Computed values

tetragonal Ba2BiSbO6 (P4/mmm, no. 123) was studied in PBEsol, where its cell volume per atom equals 15.8 Å3/atom. In the lab, Ba2BiSbO6 (R-3) shows a volume of 15.66 Å³/atom (diffraction).